Calculated properties

Mn3MoSe4 [No. 215] (in the MoMn3Te4 lattice) was studied in GGA-PBEsol (remark: doubtful), where its net magnetic moment μ equals 1.4 μB/atom. Sn4Ga3AlSe4 [No. 6] was studied in PET-MAD-S 1.6 (machine-learned potential) (remark: doubtful: it includes the strain energy of another functional's geometry), where its formation enthalpy equals -0.3 eV/atom. Ti2RuFeO6 [Cm] was studied in LAK, where its net magnetic moment μ equals 0.4 μB/atom. Within r²SCAN, TiScNa2O4 [No. 10] (biaxially strained by +2.4% in the (001) plane) is found to have a largest on-site spin moment of 0.843 μ_B, an E_strain of -1.442 meV atom⁻¹ and a direction-averaged in-plane stress σip (positive for tension) of 5.106 GPa. Within SevenNet-0 (machine-learned potential), Pt4Ti3Mg [No. 166] is found to have a formation enthalpy of -0.9 eV/atom. Within LDA, RuCaSr2O6 [No. 87] is found to have a computed band gap Eg of 0.0 eV. Ni2Ir3 [No. 139] was studied in PET-OMat-S (machine-learned potential), where its bulk modulus equals 273 GPa. Bi2AuLiSe4 [No. 10] (in the LiAgBi2Se4 lattice) was studied in r²SCAN, where its average nearest-neighbor distance ⟨dNN⟩ equals 2.875 angstrom and its mean distance d_avg of the 6 nearest atoms from the Au site equals 2.846 angstrom. MgGe2ZnO4 [No. 25] was studied in HSE, where its computed band gap Eg equals 0.8 eV. Within rSCAN, ZnN [F-43m] is found to have a computed band gap Eg of 0.0 eV. Experimentally, MnNi3 (Pm-3m) has a volume of 11.60 Å³/atom (diffraction). MnNi3 [I4/mmm] was studied in r²SCAN, where its average volume per atom equals 11 A^3/atom. Measurements on Cu2MgO3 (Pmmn) find a volume of 9.94 Å³/atom (diffraction). Cu2MgO3 [No. 59] was studied in optPBE-vdW, where its average volume per atom equals 10 A^3/atom. Within mBJ, Cd5S4Se [I4/m] (+2% uniaxial strain along [001], other dimensions held) is found to have a computed band gap Eg of 1.4 eV. Within OFR2, TaGd6O12 [No. 148] is found to have a net magnetic moment μ of 2.2 μB/atom. Within GGA-PBEsol, SnGaFe2Mn4 [No. 47] is found to have a computed band gap Eg of 0.0 eV. Within HSE, In4Co3FeTi8 [No. 1] (external pressure of 12 GPa) is found to have an average DOS within approximately ±0.4 eV of the Fermi level of 0.477 states/eV per atom.